DFT results

BiInS<sub>3</sub> (Ama2, #40) by HSE06 -> calculated least direct gap 2.11 eV, calculated band gap with spin-orbit coupling 1.78 eV, calculated least direct gap with spin-orbit coupling 2.02 eV [expt.: BiInS3 (Pnma): band gap 1.3 eV (film, 500 nm, optical absorption)]